Simulation summary

compound	symmetry	case	theory	remark	result	expt.
α-quartz SiO2	P3121	-3% biaxial strain in the (0001) plane	PBE+D3(BJ)	-	calculated smallest direct gap 6.253 eV	unstrained SiO2 (P42/mnm): optical gap = 8.75 eV (single crystal, 290 K, optical absorption threshold)
KZnP	P63/mmc	+2% biaxial strain in the (0001) plane	PET-OMat-S+D3(BJ) (machine-learned potential)	-	atomic volume 25 Å³ per atom	unstrained KZnP (P63/mmc): volume = 24.48 Å³/atom (diffraction)
ordered In₀.₅Al₀.₅P₀.₅Sb₀.₅	P3m1	under biaxial strain of -1.6% in the (101̄0) plane	PBE	-	calculated energy band gap 0.0 eV	-
TiNbSi₄	C2/m	-	LDA	-	mean distance between the niobium site and the 10 closest atoms 2.666 Å	-
AlMg	R3̄m	+1.5% uniaxial deformation along [11̄00]	PET-OMat-S (machine-learned potential)	-	elastic strain energy 1.004 meV atom⁻¹; stress along the uniaxial loading direction (positive for tension) 1.131 GPa	-
PdPtSi₂	Pmc2₁	under biaxial strain of +3.6% in the (010) plane	MACE-MPA-0 (machine-learned potential)	-	atomic volume 16 Å³ per atom	-
PbTlI₃	Pm3̄m	-	BLYP	-	calculated smallest direct gap 1.670 eV	PbTlI3 (Cmcm): band gap = 2.3 eV
rhombohedral GeSb₂Te₄	-	-	rVV10	-	atomic volume 33 Å³ per atom	-
Au2Ga2Se3Te	P3m1	-	LDA	doubtful: it includes the strain energy of another functional's geometry	E_form 0.0 eV per atom	-
NaYbSe2	R-3m	-	PBE	-	a 4.079 Å; c-axis lattice parameter 20.99 Å; D_calc 5.833 g/cc; mean NN distance 2.886 Å; minimum distance from Yb to its nearest neighbors 2.836 Å; maximum distance from Yb to its first-shell neighbors 2.836 Å	a = 4.057 Å (single crystal, 298 K, single-crystal X-ray diffraction)
ordered Mg₀.₅Zn₀.₅O	P3m1	under biaxial strain of +2% in the (0001) plane	rigid-ion Morse (force field)	-	atomic volume 12 Å³ per atom	-
ordered AlSe₀.₆₂₅S₀.₃₇₅	P3m1	-	PBE+D3(BJ)	-	atomic volume 23 Å³ per atom	-
ZnHg₂Te₃	C2	under biaxial strain of +1% in the (001) plane	LDA	doubtful	electron effective mass m* 0.23 mₑ	-
InScSi₂O₇	C2	under 3 GPa	HSE06	-	calculated energy band gap 5.6 eV	-
TiWO₄	Cmmm	+1% uniaxial deformation along [001]	LAK	-	D(E) averaged from about 0.2 eV below to about 0.2 eV above EF 0.599 states/eV per atom	-
MgPbZn4S6	R3m	-	LDA	-	electron effective mass m* 0.88 mₑ	-